Calculated properties

When barium monoferrite (space group No. 36) is calculated with r2SCAN, the maximum local magnetic moment is 3.48 μB, the J_s is 0.00 T and the magnetic energy difference ΔE = E_other − E_FM (lowest-energy other order) is -451.8 meV per magnetic atom. In the lab, it shows an ordered moment of 4.58 μB (for Fe). We ran r²SCAN+rVV10 on rubidium cobalt trichloride (space group No. 123) and found that its maximum local magnetic moment is 2.50 μB, its J_s is 0.00 T and its magnetic energy difference ΔE = E_other − E_FM (lowest-energy other order) is -122 meV per magnetic atom. Experimentally, RbCoCl3 (P63/mmc) has an ordered moment of 3.19 μB (for Co, give or take 0.14, the moment's component along c, at 1.5 K, by neutron diffraction, on a powder).